DFT results

With HSE06 hybrid DFT, we obtain for the (11-20) surface of Al2BAs3 (space group P3m1) (7.7 Å film) an E<sub>vac</sub> − E<sub>CBM</sub> of 4.09 eV.

With MACE-MPA-0 (machine-learned potential), we obtain for an I substitutional on Te in CrSiTe<sub>3</sub> (space group No. 148) (1 of 18 replaced) (remark: doubtful: it includes the strain energy of another functional's geometry) a substitution energy E<sub>sub</sub> of 0.29 eV.

With AM05, we obtain for a (110) slab of GaAuLi<sub>2</sub> (space group No. 216) (6.5 Å thick) a N(E) within ~0.2 eV of E<sub>F</sub> of 0.370 states/eV per atom.

Calculations on a 2D form of BiTeI (space group No. 186) (4-layer) with r2SCAN+D3(BJ) yield an average electron effective mass of 0.33 m_e.

With DFT-LDA, we obtain for a sheet of VS2 (space group P-3m1) (5 layers) an E<sub>vac</sub> − E<sub>F</sub> of 5.78 eV.

With r2SCAN meta-GGA, we obtain for Pb substituting for In in Sc4InN5 (space group I4/mmm) (1 in 5) an a-axis lattice constant of 3.215 Å, a c of 22.84 Å, a mean distance between the dopant and its 6 nearest neighbours of 2.320 Å and a ΔV<sub>atom</sub>/V<sub>atom</sub> of 0.632 %.

With MACE-MPA-0 (machine-learned potential), we obtain for Al3InSb3As (space group R3m) a bulk modulus K of 51 GPa.

With HSE06@PBE, we obtain for monoclinic Ag<sub>2</sub>CO<sub>3</sub> a theoretical direct band gap of 2.584 eV.

With DFT (PBEsol), we obtain for the (11-20) surface of 9R-ZnS (space group R3m) (5.7 Å film) a mean distance to the closest neighbouring atom of 2.262 Å, a z<sub>max</sub> − z<sub>min</sub> of the slab's atomic positions of 4.063 Å and a separation of the closest pair of atoms of 2.233 Å.

With DFT (PBEsol), we obtain for a (001) slab of TiO<sub>2</sub>(B) (12.5 Å thick) (remark: doubtful: the k-points may have missed a band edge, or a crossing of bands) an ionization energy of 6.97 eV. Measurements on TiO2 (P42/mnm) find an ionisation energy of 7.36 eV (single crystal, (001) face, photoelectron spectroscopy).

Calculations on a (010) slab of LiNaH<sub>4</sub>N<sub>2</sub> (space group No. 43) (6.3 Å thick) with DFT (PBEsol) yield an ionization energy of 3.88 eV.

With DFT (PBEsol), we obtain for the neutral Ge vacancy (site 1 of 2) in ZrHfGe<sub>2</sub>O<sub>8</sub> (space group No. 82) (24-atom simulation cell) an average outward displacement of the defect's nearest neighbors of 0.165 Å and a largest displacement of a host atom of 0.181 Å.

Calculations on a neutral Se-on-Hg antisite in CdHgSSe (space group Pmm2) (32-atom cell, from the pure elements) with PET-MAD-S 1.6 (machine-learned potential) yield an E<sub>f</sub> of 1.95 eV.

With DFT (PBEsol), we obtain for the (11-20) surface of BaAg2S2 (space group P-3m1) (8.8 Å film) (remark: doubtful: it includes the strain energy of another functional's geometry) a γ<sub>surf</sub> of 0.46 J/m2.

Calculations on the (111) surface of bcc Fe (space group Im-3m) (7.2 Å film) with DFT (PBEsol) yield an E<sub>vac</sub> − E<sub>F</sub> of 4.12 eV. In the lab, the (111) surface of Fe (Im-3m) shows a work function of 4.81 eV ((111) face).

Calculations on a 2D form of Sn<sub>2</sub>SSe (space group No. 26) (4-layer) with DFT-LDA (remark: doubtful) yield an ionization energy of 4.72 eV.

With DFT-LDA, we obtain for a sheet of TiMoS4 (space group Cm) (1 layer) a cleavage energy of 0.42 J/m2.

Calculations on Mo3Ag2 (space group C2/m) with PET-OMAD-S (machine-learned potential) yield a formation energy from the elements of 0.46 eV per atom.

With DFT-LDA, we obtain for a N substitutional on O in scheelite-type ReNaO<sub>4</sub> (12.5% N doping) a theoretical maximum gap around the Fermi energy of 2.367 eV and a theoretical energy gap between occupied and unoccupied states of 0.000 eV.

With DFT-LDA, we obtain for TlScCs<sub>2</sub>Cl<sub>6</sub> (space group No. 225) a formation energy from the elements of -2.13 eV per atom.

With DFT (PBEsol), we obtain for a 2D form of Re<sub>2</sub>Mo<sub>2</sub>SeS<sub>7</sub> a formation energy from the elements of -0.63 eV per atom.

Calculations on a 2D form of 2H-WTe<sub>2</sub> (2-layer) with optB88-vdW yield a hole effective mass (harmonic mean over directions) of 0.433 m_e.

With AM05, we obtain for VTi<sub>3</sub>O<sub>8</sub> (space group No. 12) (remark: doubtful) a N(E) within ~0.4 eV of E<sub>F</sub> of 0.290 states/eV per atom and a spin polarization near the Fermi level of 80.09 %.

Calculations on a (111) surface slab of Al (~12 Å thick, outermost Al replaced by Sb) with r2SCAN+D4 yield an E<sub>vac</sub> − E<sub>F</sub> of 4.06 eV.

With DFT (PBEsol), we obtain for the neutral Cd vacancy in HfCdO<sub>3</sub> (space group No. 161) (70-atom simulation cell) (remark: doubtful: the moment doesn't fit the electron count, so bands are partly filled on this k-mesh) a theoretical maximum gap around the Fermi energy of 2.597 eV and a theoretical energy gap between occupied and unoccupied states of 0.000 eV.

Calculations on TiHfSrBaO<sub>6</sub> (space group No. 216) with DFT (PBEsol) yield a formation energy from the elements of -3.29 eV per atom.

Calculations on a Hf substitutional on Zr in TiZr<sub>2</sub>N<sub>3</sub> (space group No. 139) (1 of 10 replaced) with DFT (PBE) yield a N(E) within ~0.4 eV of E<sub>F</sub> of 0.392 states/eV per atom.

With HSEsol, we obtain for GeSi<sub>3</sub>O<sub>8</sub> (space group No. 71) a theoretical maximum gap around the Fermi energy of 5.485 eV and a theoretical energy gap between occupied and unoccupied states of 5.485 eV.

Calculations on Cd<sub>4</sub>SO<sub>3</sub> (space group No. 221) with DFT (PBEsol) yield a formation energy from the elements of -0.80 eV per atom.

Calculations on Y<sub>3</sub>Au<sub>3</sub>Se<sub>5</sub>S (space group No. 146) with PET-OMat-S (machine-learned potential) yield an average volume per atom of 27.4 Å3/atom.

With rVV10, we obtain for a (100) slab of Cu2Sb-type AlMnGe (5.8 Å thick) a N(E) within ~0.2 eV of E<sub>F</sub> of 0.747 states/eV per atom, a spin polarization near the Fermi level of -15.79 % and a maximum site-projected spin moment of 2.296 μB.

With DFT (PBEsol), we obtain for a (010) slab of SiO<sub>2</sub> (space group No. 33) (7.0 Å thick) a mean distance to the closest neighbouring atom of 1.583 Å, a z<sub>max</sub> − z<sub>min</sub> of the slab's atomic positions of 5.870 Å and a separation of the closest pair of atoms of 1.520 Å.